At the DFT-HSE06 level, Al2SiO5 (Pnnm) shows a volume of 11 Å³ per atom. Experimentally, Al2SiO5 (Pnnm) has a volume of 10.70 Å³/atom (298 K, diffraction).

At the r2SCAN+rVV10 level, Rb3Ba2La3Pt4Zn4C12 (P-3m1, No. 164) shows a volume of 21 Å³ per atom.

According to a learned potential, on a structure that the potential relaxed and DFT didn't, LiZr2N3 (C2/m, No. 12) has a volume by a learned potential, on a structure that it relaxed and DFT didn't of 11.59 Å³ per atom, a formation energy by a learned potential, on a structure that it relaxed and DFT didn't of -1.574 eV per atom and an energy above rivals by a learned potential, on a structure that it relaxed and DFT didn't of 39 meV per atom.

According to DFT-HSE06, Y2NiSb2 (I-42d) has a theoretical band gap of 0.0 eV.

At the DFT-r2SCAN level, KIr3O6 (P-31m) (remark: the magnetic order is undecided) shows a largest atomic moment of 0.12 μB, a magnetisation of 0.05 T, a size of the spin polarisation at Fermi level of 31 % and a lead of parallel spins over the best other order of 3 meV per magnetic atom.

At the DFT-HSE06 level, LaBi2CuO4Br2 (Cccm, No. 66) shows a theoretical least direct gap of 1.90 eV, a theoretical band gap with spin-orbit coupling of 1.58 eV, a density of 7.15 g/cm³ and an energy above competing phases of 6 meV/atom.

According to DFT-r2SCAN, Na4Ge2Se (Fd-3m, No. 227) has a volume of 27 Å³ per atom.

At the DFT-r2SCAN level, CsInO2 (Pna2_1, No. 33) shows a volume of 21 Å³ per atom.

According to r2SCAN+rVV10, Co2Ga2Rh3Te8 (P-3m1, No. 164) has a theoretical band gap of 0.0 eV.

According to DFT (LDA), Hf3AlC2 (P-3m1, No. 164) has a net moment of 0.0 μB per atom.

According to DFT-r2SCAN, manganese disilicide (P6_222, No. 180) has a volume of 11 Å³ per atom.

At the DFT-r2SCAN level, the (10-13) barium stannate surface (P6_3/mmc, No. 194) (remark: may be polar) shows a surface energy of 1.5 J/m².

According to DFT-HSE06, GaGe2P (R3m) has a theoretical least direct gap of 1.32 eV, a theoretical band gap with spin-orbit coupling of 1.07 eV, a density of 4.70 g/cm³ and an energy above competing phases of 50 meV/atom.

At the RPBE level, the (110) surface of Cu6Sn5 (C2/c) shows a surface energy of 0.6 J/m².

According to HSE06 with independent particles, at long wavelengths, CaSn2Ru(SO4)6 (R3, No. 146) (wavelength: 589) has a long-wave refractive index by independent particles on HSE06's bands of 1.58 and a long-wave birefringence by independent particles on HSE06's bands of 0.005.

According to DFT-r2SCAN, TiP2O7 (P21/c) has a density of 2.85 g/cm³, an energy above competing phases of -80 meV/atom and a cohesive energy of 5.83 eV/atom. Experimentally, TiP2O7 (cubic, Pa-3) has a density of 3.106 g/cm³ (x-ray data).

According to r2SCAN+rVV10, the (010) P2Te3 surface (P2_1/c, No. 14) has a surface energy of 0.2 J/m².

According to DFT-r2SCAN, Ti3Ir2Au2C2 (P-3m1, No. 164) has a theoretical band gap of 0.0 eV.

At the DFT-r2SCAN level, the (120) Cs2Ga(NH2)F4 surface (P2_1, No. 4) shows a surface energy of 0.2 J/m².

At the DFT-r2SCAN level, BaTa5Ru4 (P4/nmm, No. 129) shows a surface energy of the lowest termination of the easiest face of 0.14 J/m² and a work function of the lowest termination of the easiest face of 2.03 eV.

At the r2SCAN+rVV10 level, germanium triphosphide (R-3m, No. 166) shows a volume of 18 Å³ per atom. In the lab, it shows a volume of 17.81 Å³/atom (diffraction).

At the DFT-PBEsol level, Ru5ZnAl7 (I4mm, No. 107) shows a shear modulus of 107 GPa and a Young's modulus of 270 GPa.

According to DFT-HSE06, TlScHf2S6 (P-31m) has a theoretical least direct gap of 2.67 eV and a theoretical band gap with spin-orbit coupling of 2.05 eV.

According to r2SCAN+rVV10, harmonic, KBaPdTaO6 (F-43m, No. 216) has a lowest optical phonon at Γ (negative if imaginary) by r2SCAN of 145 cm⁻¹, a highest phonon at Γ without the LO shift by r2SCAN of 828 cm⁻¹, a lowest phonon among the waves that double the cell (negative if imaginary) by r2SCAN of 97 cm⁻¹, a most imaginary phonon (negative, or 0 if there is none) by r2SCAN of 0 cm⁻¹, a top of the phonon spectrum by r2SCAN of 835 cm⁻¹ and a mean phonon frequency by r2SCAN of 325 cm⁻¹.

At the DFT-r2SCAN level, Rb7Bi6ScHf2O18 (P-31m, No. 162) shows an energy of formation of -2.0 eV per atom.

According to DFT-HSE06, Mg3Ga4O9 (C2/m, No. 12) has a theoretical least direct gap of 3.96 eV, a theoretical band gap with spin-orbit coupling of 3.96 eV, a density of 5.06 g/cm³ and an energy above competing phases of 37 meV/atom.

According to DFT-r2SCAN, Ag23Hg(AsO4)7(SO4) (C2) has a theoretical band gap of 0.7 eV.

According to DFT-r2SCAN, KSc4S6 (P2/m, No. 10) (NSP calculation) has a density of 2.69 g/cm³, a cohesive energy of 5.28 eV/atom and a states at Fermi level of 0.292 per eV per atom.

At the DFT-r2SCAN level, the (111) surface of Ti3Cu3O (Fd-3m) shows an adsorption energy of H by r2SCAN of -1.22 eV.

According to r2SCAN+rVV10, GeS2 (Fd-3m) has a density of 3.93 g/cm³, an energy above competing phases of 126 meV/atom and a cohesive energy of 3.68 eV/atom. When GeS2 (orthorhombic, Fdd2) is measured, the density is 2.94 g/cm³ (single crystal). When GeS2 (phase not stated) is measured, the cohesive energy is 3.63 eV per atom (heats of formation).

At the DD-r2SCANH with spin-orbit coupling level, Hf4Zr16O37S (P1, No. 1) shows an excess of the least direct gap over the band gap by DD-r2SCANH of 0.03 eV.

According to DFT-r2SCAN, the (11-20) HfPd3 surface (P6_3/mmc, No. 194) has a work function of 4.4 eV.